SnSi2Ge3 (P3m1, No. 156), biaxially strained by -0.8% in the (11-20) plane; GGA-PBE; a-axis lattice constant 4.067 Å; c lattice constant 20.16 Å; density 4.491 g/cm3; mean nearest-neighbour distance 2.459 Å; distance from tin to the closest atom in its first coordination shell 2.574 Å; maximum first-shell Sn–neighbour separation r_max 2.664 Å
Na2Hf2O5 (P4/mmm, No. 123); GGA-PBE; a-axis lattice constant 3.992 Å; c lattice constant 8.115 Å; density 6.202 g/cm3; mean nearest-neighbour distance 2.172 Å
SmTiFe11C (Imm2); GGA-PBE; a-axis lattice constant 4.888 Å; b-axis length 8.546 Å; c lattice constant 8.479 Å
W3MoS2Te6 (Pm, No. 6), biaxially strained by +2% in the (001) plane; PBE+D3(BJ); a-axis lattice constant 6.372 Å; b-axis length 3.432 Å; c lattice constant 12.82 Å; density 8.754 g/cm3; mean nearest-neighbour distance 2.594 Å; distance from molybdenum to the closest atom in its first coordination shell 2.414 Å
NiCu2Zn (P4/mmm, No. 123); GGA-PBE; a-axis lattice constant 3.606 Å; c lattice constant 3.708 Å; density 8.649 g/cm3; mean nearest-neighbour distance 2.550 Å; distance from copper to the closest atom in its first coordination shell 2.550 Å; maximum first-shell Cu–neighbour separation r_max 2.586 Å [observed: a = 3.635, c = 3.635 Å]
BiGaO3 (C2/m, No. 12), +0.8% [001] uniaxial strain; GGA-PBE; a-axis lattice constant 12.34 Å; b-axis length 3.236 Å; c lattice constant 7.229 Å; density 7.808 g/cm3; mean nearest-neighbour distance 2.052 Å; distance from oxygen to the closest atom in its first coordination shell 1.945 Å
YSc4N5 (I4/m, No. 87); GGA-PBE; a-axis lattice constant 7.271 Å; c lattice constant 4.618 Å; density 4.609 g/cm3; mean nearest-neighbour distance 2.234 Å
LaYAl2O6 (I-42m, No. 121), biaxially strained by -3% in the (001) plane; GGA-PBE; a-axis lattice constant 5.158 Å; c lattice constant 7.788 Å; density 6.056 g/cm3; mean nearest-neighbour distance 1.994 Å; distance from yttrium to the closest atom in its first coordination shell 2.344 Å; maximum first-shell Y–neighbour separation r_max 2.344 Å
orthorhombic SrNbO3; GGA-PBE; a-axis lattice constant 5.732 Å; b-axis length 8.113 Å; c lattice constant 5.735 Å; density 5.692 g/cm3; mean nearest-neighbour distance 2.166 Å; distance from strontium to the closest atom in its first coordination shell 2.682 Å [observed: a = 5.689, b = 8.068, c = 5.694 Å (diffraction, on the paper's own axes)]
NbMoS2Se2 (P3m1, No. 156), biaxially strained by +0.8% in the (0001) plane; PBE+D3(BJ); a-axis lattice constant 3.313 Å; c lattice constant 12.27 Å; density 5.850 g/cm3; mean nearest-neighbour distance 2.481 Å; distance from selenium to the closest atom in its first coordination shell 2.544 Å; maximum first-shell Se–neighbour separation r_max 2.589 Å
HCdOCl (P63mc); GGA-PBE; a-axis lattice constant 3.730 Å; c lattice constant 10.69 Å; density 4.251 g/cm3; mean nearest-neighbour distance 1.752 Å; distance from chlorine to the closest atom in its first coordination shell 2.734 Å; maximum first-shell Cl–neighbour separation r_max 2.830 Å [observed: a = 3.66 Å (Cd(OH)Cl type (C27))]
WMoN2 (P-3m1, No. 164); GGA-PBE; a-axis lattice constant 2.856 Å; c lattice constant 5.754 Å; density 12.57 g/cm3; mean nearest-neighbour distance 2.186 Å; distance from tungsten to the closest atom in its first coordination shell 2.183 Å; maximum first-shell W–neighbour separation r_max 2.183 Å
Ga3AlPSb3 (Cm); GGA-PBE; a-axis lattice constant 14.14 Å; b-axis length 4.278 Å; c lattice constant 7.393 Å; density 4.769 g/cm3; mean nearest-neighbour distance 2.539 Å; angle between the a and c axes of the conventional cell 100.0 deg
face-centered cubic Ir; GGA-PBEsol; a-axis lattice constant 3.833 Å; density 22.66 g/cm3; mean nearest-neighbour distance 2.711 Å; shortest interatomic distance involving Ir 2.711 Å [observed: a = 3.84 Å (fcc, 298 K), density = 22.4 g/cm³ (fcc, 293 K)]
paraelectric LiNbO3 (R-3c, No. 167), biaxially strained by -1.5% in the (0001) plane; GGA-PBEsol; a-axis lattice constant 5.106 Å; c lattice constant 13.80 Å; density 4.729 g/cm3; mean nearest-neighbour distance 1.932 Å; distance from lithium to the closest atom in its first coordination shell 1.921 Å; maximum first-shell Li–neighbour separation r_max 1.921 Å [observed: unstrained LiNbO3 (R-3c): a = 5.138, c = 13.499 Å (diffraction); unstrained LiNbO3 (R3c): density = 4.64 g/cm³ (298 K)]
GeSb2SeTe3 (Imm2, No. 44); r²SCAN; a-axis lattice constant 5.966 Å; b-axis length 6.043 Å; c lattice constant 12.25 Å; density 5.849 g/cm3; mean nearest-neighbour distance 2.758 Å
Ga4SeS3 (P3m1, No. 156), biaxially strained by -0.75% in the (0001) plane; PBE+D3(BJ); a-axis lattice constant 3.621 Å; c lattice constant 15.64 Å; density 4.244 g/cm3; mean nearest-neighbour distance 2.380 Å; distance from sulfur to the closest atom in its first coordination shell 2.358 Å; maximum first-shell S–neighbour separation r_max 2.361 Å
MgZn (Pm-3m, No. 221), external pressure of 2.5 GPa; GGA-PBEsol; a-axis lattice constant 3.211 Å; density 4.497 g/cm3; mean nearest-neighbour distance 2.781 Å; distance from magnesium to the closest atom in its first coordination shell 2.781 Å; maximum first-shell Mg–neighbour separation r_max 2.781 Å; relative volume variation -4.029 %
Mg3Zn4O7 (Imm2, No. 44); GGA-PBEsol; a-axis lattice constant 3.234 Å; b-axis length 22.52 Å; c lattice constant 4.546 Å; density 4.479 g/cm3; mean nearest-neighbour distance 1.968 Å; distance from magnesium to the closest atom in its first coordination shell 1.962 Å
NaTl2NiF6 (Fm-3m, No. 225); PBE+U; a-axis lattice constant 8.408 Å
Cu6CSe (P-6m2, No. 187), external pressure of 12 GPa; GGA-PBEsol; a-axis lattice constant 3.898 Å; c lattice constant 6.930 Å; density 8.600 g/cm3; mean nearest-neighbour distance 2.128 Å; mean radius of the first coordination shell around the copper site 2.310 Å
GaAl (R-3m, No. 166); GGA-PBE; a-axis lattice constant 2.914 Å; c lattice constant 14.39 Å; density 4.555 g/cm3; mean nearest-neighbour distance 2.914 Å; distance from aluminum to the closest atom in its first coordination shell 2.914 Å; maximum first-shell Al–neighbour separation r_max 2.929 Å
TaNbN2 (Pmm2, No. 25), Pmm2 ordering, 17% unlike pairs; GGA-PBE; a-axis lattice constant 2.891 Å; b-axis length 2.957 Å; c lattice constant 15.36 Å; density 11.46 g/cm3; mean nearest-neighbour distance 2.232 Å
Si2N2O (Cmc21), -1.2% uniaxial strain along [010]; GGA-PBE; a-axis lattice constant 8.992 Å; b-axis length 5.481 Å; c lattice constant 4.899 Å; density 2.756 g/cm3; mean nearest-neighbour distance 1.677 Å; distance from nitrogen to the closest atom in its first coordination shell 1.733 Å [observed: Si2N2O (Cmc21): a = 8.871, b = 5.491, c = 4.85 Å (diffraction, on the paper's own axes); unstrained Si2N2O (sinoite, Cmc21): density = 2.84 g/cm³ (calculated density)]